Mn2Ga3 in No. 123 was studied in DFT-r2SCAN, where its largest local moment equals 3.37 Bohr magnetons, its net magnetization equals 0.00 T, its absolute value of the spin polarization at EF equals 0.00 % and its energy by which FM order is favored over the best competing order equals -45 meV per magnetic atom.
When CaFeO3 (P21/c) is measured, the ordered moment is 3.5 μB (for Fe, the larger of two sites' moments, by neutron diffraction). CaFeO3 (calcium ferrate(IV)) in No. 14 was studied in DFT-HSE06, where its largest local moment equals 3.86 Bohr magnetons and its net magnetization equals 0.88 T.
ThMn2Ni3 in No. 65 was studied in DFT-r2SCAN, where its largest local moment equals 3.50 Bohr magnetons, its net magnetization equals 0.00 T, its absolute value of the spin polarization at EF equals 0.00 % and its energy by which FM order is favored over the best competing order equals -5 meV per magnetic atom.
Within DFT-r2SCAN, Cu3O4 in No. 14 (remark: the magnetic order is undecided) is found to have a largest local moment of 0.21 Bohr magnetons, a net magnetization of 0.13 T, an absolute value of the spin polarization at EF of 52 % and an energy by which FM order is favored over the best competing order of 2 meV per magnetic atom.
Within r²SCAN+U+rVV10, Co3ZrO5 in P21/c is found to have a largest local moment of 2.58 Bohr magnetons, a net magnetization of 0.00 T and an energy by which FM order is favored over the best competing order of -54 meV per magnetic atom.
Within DFT-HSE06, GaV2O4 in No. 119 is found to have a largest local moment of 1.81 Bohr magnetons and a net magnetization of 0.00 T.
Within r²SCAN+U, Al2RuVO6 in C2 is found to have a largest local moment of 1.41 Bohr magnetons, a net magnetization of 0.13 T, an absolute value of the spin polarization at EF of 100 % and an energy by which FM order is favored over the best competing order of 18 meV per magnetic atom.
Within DFT-r2SCAN, Zn3CoTaN4 in P-42m is found to have a largest local moment of 1.58 Bohr magnetons, a net magnetization of 0.00 T and an energy by which FM order is favored over the best competing order of -10 meV per magnetic atom.
Within DFT-r2SCAN, SrNi5 in No. 191 is found to have a largest local moment of 0.63 Bohr magnetons, a net magnetization of 0.36 T, an absolute value of the spin polarization at EF of 71 % and an energy by which FM order is favored over the best competing order of 34 meV per magnetic atom.
Within r²SCAN+U, MgTi3O4 in Cm (remark: the magnetic order is undecided) is found to have a largest local moment of 0.86 Bohr magnetons, a net magnetization of 0.05 T and an absolute value of the spin polarization at EF of 33 %.
TiWSn2 in No. 156 was studied in DFT-r2SCAN, where its largest local moment equals 0.89 Bohr magnetons, its net magnetization equals 0.00 T and its absolute value of the spin polarization at EF equals 0.00 %.
RbN2 in No. 71 was studied in DFT-r2SCAN, where its largest local moment equals 0.14 Bohr magnetons, its net magnetization equals 0.00 T and its energy by which FM order is favored over the best competing order equals -17.4 meV per magnetic atom.
NiCo2SnO6 in R3 was studied in r²SCAN+U+rVV10, where its largest local moment equals 1.68 Bohr magnetons and its energy by which FM order is favored over the best competing order equals 4 meV per magnetic atom.
VSbO4Se in P21 was studied in r²SCAN+U+rVV10, where its largest local moment equals 1.54 Bohr magnetons, its net magnetization equals 0.00 T and its energy by which FM order is favored over the best competing order equals -4 meV per magnetic atom.
Within r²SCAN+U, columbite-type nickel metavanadate (remark: the magnetic order is undecided) is found to have a largest local moment of 1.67 Bohr magnetons, a net magnetization of 0.26 T and an energy by which FM order is favored over the best competing order of 0.0 meV per magnetic atom.
Li3MnNb3O7 in No. 156 was studied in r²SCAN+U, where its largest local moment equals 3.78 Bohr magnetons, its net magnetization equals 0.00 T and its energy by which FM order is favored over the best competing order equals -304 meV per magnetic atom.
Within DFT-r2SCAN, SrCrSnAs2 in No. 160 is found to have a largest local moment of 3.53 Bohr magnetons, a net magnetization of 0.36 T, an absolute value of the spin polarization at EF of 100 % and an energy by which FM order is favored over the best competing order of 11 meV per magnetic atom.
Within DFT-r2SCAN, GeIrO4 in No. 65 (remark: the magnetic order is undecided) is found to have a largest local moment of 0.36 Bohr magnetons, a net magnetization of 0.00 T, an absolute value of the spin polarization at EF of 0.00 % and an energy by which FM order is favored over the best competing order of -4 meV per magnetic atom.
Within DFT-r2SCAN, Nb4Cr3Cu3 in No. 129 is found to have a largest local moment of 2.19 Bohr magnetons, a net magnetization of 0.00 T and an absolute value of the spin polarization at EF of 0.00 %.
Within r²SCAN+rVV10, GaCrMoTe4 in No. 160 (remark: the magnetic order is undecided) is found to have a largest local moment of 3.45 Bohr magnetons, a net magnetization of 0.20 T, an absolute value of the spin polarization at EF of 93 % and an energy by which FM order is favored over the best competing order of 1 meV per magnetic atom.
Within DFT-HSE06, SrLaCrTcO6 in No. 4 is found to have a largest local moment of 2.38 Bohr magnetons, a net magnetization of 0.00 T and an energy by which FM order is favored over the best competing order of -148 meV per magnetic atom.
Within r²SCAN+U, Mg4VO5 in No. 139 is found to have a largest local moment of 2.17 Bohr magnetons, a net magnetization of 0.00 T and an energy by which FM order is favored over the best competing order of -208 meV per magnetic atom.
Cr7N in No. 129 was studied in DFT-r2SCAN, where its largest local moment equals 2.51 Bohr magnetons, its net magnetization equals 0.00 T and its absolute value of the spin polarization at EF equals 0.00 %.
WFe3Co8Ga4 in No. 123 was studied in DFT-r2SCAN, where its largest local moment equals 3.05 Bohr magnetons, its net magnetization equals 1.11 T, its absolute value of the spin polarization at EF equals 76 % and its energy by which FM order is favored over the best competing order equals 63 meV per magnetic atom.